DFT results

formula; space group; case; method; remark; result; experiment
AgCd2GaO4(100) surface; #121; 10.2 Å film; LDA; -; theoretical VBM–CBM gap 0.30 eV; -
SrY3In4; #123; neutral missing Sr atom, 32-atom cell, from the pure elements; HSE06; doubtful: it includes the strain energy of another functional's geometry; defect formation energy 1.28 eV; -
TaW2; #194; -; r2SCAN-L; -; average DOS within approximately ±0.4 eV of the Fermi level 0.801 states/eV per atom; -
YNb2Pd9; #139; neutral missing Pd atom (site 4 of 4), 24-atom cell; rMS-RPBEl; -; average DOS within approximately ±0.4 eV of the Fermi level 0.478 states/eV per atom; -
HfZr2CN2; #139; -; r2SCAN-L; -; average DOS within approximately ±0.2 eV of the Fermi level 0.266 states/eV per atom; -
V5Au; #65; Pd at the Au position, 1 in 4; r²SCAN; -; average DOS within approximately ±0.4 eV of the Fermi level 0.963 states/eV per atom; -
Ba2Au3Si; #25; -; r2SCAN+rVV10; -; average DOS within approximately ±0.4 eV of the Fermi level 0.518 states/eV per atom; -
Ti4VFe5; #123; -; r²SCAN; doubtful; formation energy per atom -0.19 eV atom⁻¹; -
LiIO3; #143; neutral missing I atom, 30-atom cell; B3LYP; doubtful; theoretical width of the largest electronic gap close to EF 2.038 eV; undoped LiIO3 (P63): band gap = 4.43 eV (experimental indirect gap at room temperature)
Ta3Ni2(110) surface; #139; 8.9 Å film; HSE06; doubtful: it includes the strain energy of another functional's geometry; surface energy per unit area 2.64 J/m2; -
KNaZnO2; #15; -; HSE06; -; theoretical VBM–CBM gap 3.40 eV; -
KInF3; #148; -; r²SCAN; -; atomic volume 18.5 A^3/atom; -
PtPd8As2(110) surface; #12; 3.8 Å film; r2SCAN+SOC; -; theoretical VBM–CBM gap 0.00 eV; -
Sc3In3AlN7; #160; Hf at the Sc position (site 1 of 3), 1 in 9; r²SCAN; -; "a 3.195 Å; unit cell dimension c 54.61 Å; mean dopant–neighbour distance over the 6 closest atoms 2.222 Å; ΔV_atom/V_atom 0.147 %"; -
K2Ti2O5; #12; S at the O position (next to 1 Ti), 1 in 20; LDA; -; "theoretical width of the largest electronic gap close to EF 2.756 eV; theoretical gap between the highest occupied and lowest unoccupied levels 2.756 eV"; -
AmCl3; P63/m; (0001) surface, 6.2 Å film; LDA+U; doubtful; "average DOS within approximately ±0.2 eV of the Fermi level 0.469 states/eV per atom; spin polarisation near the Fermi level 99.89 %"; -
CaRuBN; #129; -; r²SCAN; -; average DOS within approximately ±0.2 eV of the Fermi level 0.487 states/eV per atom; -
Ag2ZnCl4; #82; -; HISS; -; "theoretical width of the largest electronic gap close to EF 4.546 eV; theoretical gap between the highest occupied and lowest unoccupied levels 4.546 eV"; -
La2Ir3RhGe4; #115; neutral Ir on the Ge site (site 3 of 3), 30-atom cell; r2SCAN+SOC; -; average DOS within approximately ±0.4 eV of the Fermi level 0.507 states/eV per atom; -
Zr5InPb3; #193; Ga at the In position, 1 in 4; PET-MAD-S 1.6 (machine-learned potential); -; energy of substitution -0.87 eV; -
In3S4; #141; Bi at the In position (4-fold site), 1 in 12; LDA; -; average DOS within approximately ±0.4 eV of the Fermi level 0.295 states/eV per atom; -
In3Ga3SSe5; -; Ge at the Ga position (next to 1 In, 2 S and 1 Se) in a sheet, 1 in 9; r²SCAN; -; "a 3.910 Å; b-axis lattice constant 20.09 Å; vertical height h between the lowest and highest atoms 5.462 Å; mean dopant–neighbour distance over the 4 closest atoms 2.534 Å; per-atom area change ΔA/A0 0.874 %"; -
NbSnPb; #9; -; optB88-vdW; doubtful: it includes the strain energy of another functional's geometry; energy of mixing ΔE_mix (reference states: NbSn2 and NbPb2, both in space group Fddd) 7.322 meV/atom; -
BaPtGa3; #107; neutral missing Ga atom (4-fold site), 25-atom cell, from the pure elements; MS0; doubtful: it includes the strain energy of another functional's geometry; defect formation energy 1.51 eV; -